Simulation summary

Formula & Space group & Case & measured & Theory & Remark & Result \\
\hline
HfO2 & P42/nmc & -1.5% biaxial strain in the (110) plane & unstrained HfO2 (monoclinic, P21/c): band gap 5.7 eV & B1WC & - & theoretical band gap 6.09 eV \\
YInO3 & Pnma & at 6 GPa & YInO3 (P63cm) at ambient pressure: volume 13.86 Å³/atom (diffraction) & DFT-PBEsol & - & volume 12.4 Å³ per atom \\
BaCu2O2 & I41/amd & - & - & DFT (LDA) & - & formation energy -1.52 eV per atom \\
TiSiC$_2$ & R3m & - & - & GLLB-SC & doubtful & mean electron effective mass 0.93 electron masses \\
SiC & Imm2 & - & SiC (3C (zinc blende), F-43m): highest zone-centre phonon 797.5 cm⁻¹ (292 K, FTIR reflectance) & DFT-PBEsol & without LO-TO splitting & highest zone-center phonon frequency 918 cm⁻¹ \\
GaAlP$_2$ & C2/m & at a pressure of 1 GPa & - & DFT-r2SCAN & doubtful & mean electronic relative permittivity 10.28; long-wavelength refractive index (mean over directions) 3.207 \\
CaCuF6 & R-3 & -0.8% biaxial strain in the (0001) plane & - & DFT-r2SCAN & - & net magnetic moment 0.12 μB per atom \\
CdSnSe$_2$ & P4/mmm & - & - & SevenNet-0 (machine-learned potential) & - & formation energy -0.46 eV per atom \\
TaInS$_2$ & P$\bar{6}$m2 & +1.2% strain applied along the [0001] axis & - & TM & - & volume 20.5 Å³ per atom \\
Ga$_2$AlP$_3$ & C222$_1$ & - & - & DFT (LDA) & - & volume 19.8 Å³ per atom \\
Ag$_2$RuBr$_6$ & Fm$\bar{3}$m & same cell size and shape as K$_2$RuBr$_6$ & - & DFT-r2SCAN & doubtful: the run may have ended in a false, metastable or unconverged electronic or spin state & lowest optical phonon at the zone centre (negative if imaginary) -153.1 cm⁻¹ \\
BaSnWO6 & P312 & - & - & r2SCAN+D3(BJ)-ATM & - & volume 15.6 Å³ per atom \\
CaPdO$_3$ & R$\bar{3}$ & - & - & DFT (LDA) & doubtful: it includes the strain energy of another functional's geometry & formation energy -1.94 eV per atom \\
Zr$_2$WMo$_3$ & R$\bar{3}$m & - & - & EAM (force field) & - & lowest optical phonon at the zone centre (negative if imaginary) 107.1 cm⁻¹ \\
HfSn$_2$GeO$_8$ & Cmm2 & - & - & PET-OMAD-S (machine-learned potential) & - & shear modulus (Hill average) 91.58 GPa; Young's modulus (Hill average) 238.8 GPa; Poisson's ratio (Hill average) 0.304; longitudinal speed of sound in a polycrystal 6.624 km/s; transverse speed of sound in a polycrystal 3.517 km/s; elastic Debye temperature 518.1 K \\
Pb$_2$ClF$_5$ & I4mm & - & - & DFT-PBEsol & - & hole mass (harmonic mean over directions) 0.812 m_e; highest zone-centre vibration of the computed cell 457.5 cm⁻¹ \\